{"formula": "RbAuSeTe2", "sg": "C2/c", "xc": "PBEsol", "remark": "without LO-TO splitting", "highest optical phonon frequency at Γ [1/cm]": 190}
{"formula": "Heusler TiCo₂Ge", "case": "(110) in-plane biaxial strain of +1%", "xc": "vdW-DF-cx", "DOS near EF (about ±0.2 eV) [states/eV per atom]": 0.674, "mean Fermi speed [10⁵ m/s]": 1.986, "spin polarisation near the Fermi level [%]": -10.64, "maximum site-projected spin moment [μB]": 0.866}
{"formula": "ordered MgSn₀.₅Si₀.₅P₂", "sg": "I-4", "xc": "HSE06", "remark": "doubtful: it includes the strain energy of another functional's geometry", "energy of mixing ΔE_mix (reference states: MgSiP₂ and MgSnP₂, both in space group I-42d) [meV/atom]": 4.938}
{"formula": "ordered Sc₀.₅Al₀.₅N", "sg": "I4₁/amd", "xc": "PBEsol on HSE06 bands + spin-orbit coupling", "hole drift mobility μp (⊥ c, T = 300 K) [cm² V⁻¹ s⁻¹]": 101.7, "mobility of holes in the c direction at 300 K [cm² V⁻¹ s⁻¹]": 70.63, "average hole drift mobility in the plane of strain at 300 K [cm² V⁻¹ s⁻¹]": 101.7, "hole mobility perpendicular to the strained plane at 300 K [cm² V⁻¹ s⁻¹]": 70.63}
{"formula": "Pd₃AlGa₂O₆", "sg": "C2/m", "xc": "r2SCAN", "DOS near EF (about ±0.4 eV) [states/eV per atom]": 0.139, "maximum phonon frequency at Γ (simulation cell) [1/cm]": 739.4, "energy of mixing ΔE_mix (reference states: PdGaO₂ and PdAlO₂, both in space group R-3m) [meV/atom]": 4.248}
{"formula": "Ti2WIn", "sg": "P4/mmm", "xc": "MS2", "remark": "doubtful: it includes the strain energy of another functional's geometry", "heat of formation [eV atom⁻¹]": -0.21}
{"formula": "ordered Mg₀.₂₅Zn₀.₇₅O", "sg": "Pm", "xc": "HSE06", "calculated minimum vertical band gap [eV]": 3.044, "expt.": "Mg0.25Zn0.75O (alloy, P63mc): band gap 3.83 eV (film, optical absorption)"}
{"formula": "SnSiO4", "sg": "P2221", "xc": "HSE06", "calculated minimum vertical band gap [eV]": 4.759, "harmonic mean of the directional hole effective masses [m0]": 2.413}
{"formula": "RhPt", "sg": "P4/nmm", "xc": "HSE06", "DOS near EF (about ±0.2 eV) [states/eV per atom]": 0.978, "mean Fermi speed [10⁵ m/s]": 5.054}
{"formula": "Cs₂HgClBr₃", "sg": "Immm", "case": "(100) in-plane biaxial strain of +1%", "xc": "HSE06", "calculated minimum vertical band gap [eV]": 3.087}
{"formula": "Cu₃In", "sg": "I4/mmm", "xc": "LDA", "DOS near EF (about ±0.2 eV) [states/eV per atom]": 0.274, "mean Fermi speed [10⁵ m/s]": 12.43}
{"formula": "InSbF₆", "sg": "C2/m", "case": "+1.5% shear, axes [100] and [010]", "xc": "r2SCAN", "nearest-neighbor distance averaged over all atoms [Å]": 2.098, "minimum first-shell distance around Sb [Å]": 2.191, "maximum first-shell bond length around antimony [Å]": 2.200}
{"formula": "MoGaSb", "sg": "I4mm", "xc": "r2SCAN", "DOS near EF (about ±0.4 eV) [states/eV per atom]": 0.194, "maximum phonon frequency at Γ (simulation cell) [1/cm]": 239.3}
{"formula": "ordered Zn₀.₅Cd₀.₅At₂", "sg": "P222₁", "case": "2/2 superlattice", "xc": "r2SCAN", "calculated energy gap [eV]": 2.16}
{"formula": "ZrW", "sg": "Fd-3m", "xc": "HSE06", "remark": "without LO-TO splitting", "highest optical phonon frequency at Γ [1/cm]": 205}
{"formula": "HfZrMoIr", "sg": "F-43m", "xc": "r2SCAN+rVV10", "average volume per atom [Å3/atom]": 17.5}